Q: What does r²SCAN give for K3HoSi2O7 (P63/mcm, No. 193) (calculated at 300 K)?
A: The κL along a is 1.4 W m-1 K-1, the LTC along the b-axis is 1.4 W m-1 K-1 and the lattice thermal conductivity κl in the c direction is 1.6 W m-1 K-1.

Q: What does r²SCAN+rVV10 give for matlockite-type bismuth chloride oxide (calculated at 300 K)?
A: The κL along a is 5.3 W m-1 K-1, the LTC along the b-axis is 5.3 W m-1 K-1 and the lattice thermal conductivity κl in the c direction is 1.4 W m-1 K-1.
Experiment gives BiOCl (P4/nmm) a thermal conductivity of 1.2 W/(m K) (polycrystal, in the basal plane, 295 K).

Q: What does r²SCAN+rVV10 give for TlBiPo2 (R-3m, No. 166) (calculated at 300 K)?
A: The κL along a is 1.2 W m-1 K-1, the LTC along the b-axis is 1.2 W m-1 K-1 and the lattice thermal conductivity κl in the c direction is 1.1 W m-1 K-1.

Q: What does r²SCAN+rVV10 give for AgMg2InTe4 (I-42m, No. 121) (calculated at 300 K)?
A: The κL is 2.5 W m-1 K-1, the isotopically pure κph is 2.6 W m-1 K-1, the lattice thermal conductivity κL for 100 nm grains is 1.4 W m-1 K-1, the lattice heat diffusivity is 2.1 mm²/s, the volumetric heat capacity at constant volume is 1.19 MJ/(m³ K) and the heat-capacity-weighted anharmonic linewidth-to-frequency ratio in percent is 1.7.

Q: What does r²SCAN give for La6Cu6O17 (P312) (at 300 K) (remark: metallic, and in good metals electrons carry most of the heat; the lattice part leaves out scattering by electrons, so may be too high)?
A: The κL is 1.7 W m-1 K-1, the isotopically pure κph is 1.7 W m-1 K-1, the lattice thermal conductivity κL for 100 nm grains is 1.3 W m-1 K-1, the lattice heat diffusivity is 0.69 mm²/s, the volumetric heat capacity at constant volume is 2.43 MJ/(m³ K) and the heat-capacity-weighted anharmonic linewidth-to-frequency ratio in percent is 4.5.

Task: estimate the r²SCAN result for YCuF5 (C2/c, No. 15) (calculated at 300 K).
Answer: κL along a 3.6 W m-1 K-1, LTC along the b-axis 1.7 W m-1 K-1 and lattice thermal conductivity κl in the c direction 3.0 W m-1 K-1

Q: What does r²SCAN+U give for SrFe2(SO3)4 (P2/m, No. 10) (calculated at 300 K)?
A: The κL is 3.3 W m-1 K-1, the isotopically pure κph is 3.3 W m-1 K-1, the lattice thermal conductivity κL for 100 nm grains is 2.5 W m-1 K-1, the lattice heat diffusivity is 1.5 mm²/s, the volumetric heat capacity at constant volume is 2.14 MJ/(m³ K) and the heat-capacity-weighted anharmonic linewidth-to-frequency ratio in percent is 2.7.

Q: What does r²SCAN give for pyrochlore mercury pyroantimonate (calculated at 600 K)?
A: The κL is 3.2 W m-1 K-1, the isotopically pure κph is 3.2 W m-1 K-1, the lattice thermal conductivity κL for 100 nm grains is 2.5 W m-1 K-1, the lattice heat diffusivity is 1.1 mm²/s, the volumetric heat capacity at constant volume is 3.02 MJ/(m³ K) and the heat-capacity-weighted anharmonic linewidth-to-frequency ratio in percent is 3.5.

Q: What does r²SCAN give for La3BiO3 (C2/m, No. 12) (calculated at 300 K)?
A: The κL is 2.2 W m-1 K-1, the isotopically pure κph is 2.2 W m-1 K-1, the lattice thermal conductivity κL for 100 nm grains is 1.6 W m-1 K-1, the lattice heat diffusivity is 1.3 mm²/s, the volumetric heat capacity at constant volume is 1.67 MJ/(m³ K) and the heat-capacity-weighted anharmonic linewidth-to-frequency ratio in percent is 3.5.

Q: What does r²SCAN+rVV10 give for PtSnSe4 (C2/m) (at 300 K)?
A: The κL is 16 W m-1 K-1, the isotopically pure κph is 17 W m-1 K-1, the lattice thermal conductivity κL for 100 nm grains is 8.1 W m-1 K-1, the lattice heat diffusivity is 9.7 mm²/s, the volumetric heat capacity at constant volume is 1.66 MJ/(m³ K) and the heat-capacity-weighted anharmonic linewidth-to-frequency ratio in percent is 0.59.

Q: What does r²SCAN give for Sr2TbCu2GaO7 (Ima2, No. 46) (calculated at 600 K)?
A: The κL along a is 1.4 W m-1 K-1, the LTC along the b-axis is 2.0 W m-1 K-1 and the lattice thermal conductivity κl in the c direction is 2.3 W m-1 K-1.

Task: estimate the r²SCAN result for Y5Ge4 (Cmce, No. 64) (calculated at 600 K) (remark: metallic, and in good metals electrons carry most of the heat; by r2SCAN, their part is 6.7 W/(m K) at 300 K; the lattice part leaves out scattering by electrons, so may be too high).
Answer: κL 1.3 W m-1 K-1, isotopically pure κph 1.3 W m-1 K-1, lattice thermal conductivity κL for 100 nm grains 1.1 W m-1 K-1, lattice heat diffusivity 0.75 mm²/s, volumetric heat capacity at constant volume 1.68 MJ/(m³ K) and heat-capacity-weighted anharmonic linewidth-to-frequency ratio in percent 2.9

Q: What does r²SCAN give for silicon (C2/m, No. 12) (calculated at 600 K)?
A: The κL along a is 20 W m-1 K-1, the LTC along the b-axis is 36 W m-1 K-1 and the lattice thermal conductivity κl in the c direction is 25 W m-1 K-1.

Q: What does r²SCAN+U give for trirutile-type nickel antimonate (calculated at 600 K)?
A: The κL along a is 12 W m-1 K-1, the LTC along the b-axis is 12 W m-1 K-1 and the lattice thermal conductivity κl in the c direction is 15 W m-1 K-1.

Q: What does r²SCAN give for calcium tin oxide (Pnma, No. 62) (calculated at 600 K)?
A: The κL is 3.5 W m-1 K-1, the isotopically pure κph is 3.5 W m-1 K-1, the lattice thermal conductivity κL for 100 nm grains is 2.9 W m-1 K-1, the lattice heat diffusivity is 1.1 mm²/s, the volumetric heat capacity at constant volume is 3.13 MJ/(m³ K) and the heat-capacity-weighted anharmonic linewidth-to-frequency ratio in percent is 4.8.

Q: What does r²SCAN give for Zn3GaAlSe6 (R3, No. 146) (calculated at 300 K)?
A: The κL along a is 6.2 W m-1 K-1, the LTC along the b-axis is 6.2 W m-1 K-1 and the lattice thermal conductivity κl in the c direction is 7.1 W m-1 K-1.